Calculated properties

SnBr2I2 in C2/c was studied in GLLB-SC, where its calculated smallest valence-to-conduction band gap at the same k-point equals 3.650 eV.
Within HISS, rhombohedral MnHfH6 in R-3m is found to have a calculated bandgap energy of 0.0 eV.
Within PET-MAD-S 1.6 (machine-learned potential), tetragonal Hf2MoPt in P4/mmm is found to have an average volume per atom of 18 Å^3/atom.
Within vdW-DF3-opt1, rhombohedral La2GaTe in R-3m is found to have an average volume per atom of 32 Å^3/atom.
Within DFT-PBEsol, monoclinic ordered InI0.5Cl0.5 in C2/m is found to have an avg. distance from Cl to its 3 NNs of 2.871 Å.
rhombohedral ZnScS2 in R-3m was studied in PET-OMAD-S (machine-learned potential), where its bulk modulus B equals 76 GPa.
rhombohedral GaAl4N2As3 in R3m (+0.75% biaxial strain parallel to (0001)) was studied in r2SCAN+SOC, where its average volume per atom equals 18 Å^3/atom.
fcc Ir in Fm-3m was studied in MS2, where its mean density of states in a window of roughly ±0.2 eV centred on E_F equals 0.900 states/eV per atom and its average v_F equals 7.957 10⁵ m/s.
trigonal Sc6O in P-31m (-4.5% [0001] uniaxial strain, lateral dimensions fixed) was studied in SevenNet-l3i5 (machine-learned potential), where its minimum optical phonon frequency ω_min at the Γ point (imaginary modes negative) equals 135.2 cm⁻¹.
orthorhombic Cu3Al5 in Fmm2 was studied in rVV10, where its mean density of states in a window of roughly ±0.2 eV centred on E_F equals 0.324 states/eV per atom.
rhombohedral NiAgAl2 in R3m was studied in HSE12s+SOC, where its average volume per atom equals 15 Å^3/atom.
Within DFT-PBEsol, orthorhombic Zr2CN in Pmma is found to have a mean density of states in a window of roughly ±0.2 eV centred on E_F of 0.381 states/eV per atom.
Within TPSSh, wurtzite GaAs in P63mc (-1.5% biaxial strain parallel to (11-20)) is found to have an average volume per atom of 22 Å^3/atom. As measured, unstrained GaAs (F-43m) has a volume of 22.59 Å³/atom (diffraction).
Nb4CuSn in I422 (on the lattice of Nb4CuGa) was studied in DFT-PBEsol, where its mean density of states in a window of roughly ±0.2 eV centred on E_F equals 0.732 states/eV per atom.
cubic MnCo in Pm-3m (+3.6% biaxial strain parallel to (110)) was studied in DFT-HSE06 (remark: doubtful), where its average volume per atom equals 14 Å^3/atom.
Within DFT-HSE06, rhombohedral RbAu3Si in R3m is found to have a calculated smallest valence-to-conduction band gap at the same k-point of 0.304 eV.
PdInSn in P42/mmc was studied in HISS, where its average volume per atom equals 22 Å^3/atom.
Within PET-OMat-S (machine-learned potential), tetragonal HgCu4 in I4/m is found to have a minimum optical phonon frequency ω_min at the Γ point (imaginary modes negative) of 94.99 cm⁻¹.
monoclinic In2BNAs2 in Cm was studied in DFT-PBEsol, where its θ_D^el equals 329.9 K.
tetragonal NaLiAl2Te4 in I-4 was studied in PET-OMAD-S+D3(BJ) (machine-learned potential), where its elastic stiffness c11 equals 45.66 GPa, its elastic stiffness c12 equals 25.74 GPa, its elastic stiffness c13 equals 27.81 GPa, its elastic stiffness c33 equals 24.12 GPa and its elastic stiffness c44 equals 7.42 GPa.
GeSiO4 in Cmmm (-3% biaxial strain in the (001) plane, other dimensions held) was studied in DFT-PBEsol, where its calculated bandgap energy equals 3.8 eV.
Within CAM-B3LYP, MgZn2O3 in P3m1 (+4.5% biaxial strain in the (0001) plane) is found to have a calculated bandgap energy of 5.9 eV. When MgZn2O3 (alloy, P63mc) is measured, the band gap is 3.99 eV (film, optical transmission).
Within GW (G₀W₀@r2SCAN), rhombohedral LaScO3 in R3c (fixed YScO3 cell) is found to have a calculated bandgap energy of 6.6 eV. Measurements on unstrained LaScO3 (Pnma) find a band gap of 6.0 eV (onset of optical conductivity).
Within DFT-HSE06, rhombohedral Cd4Hg3S6Se in R3m (at a pressure of 1 GPa) is found to have a calculated bandgap energy of 0.7 eV.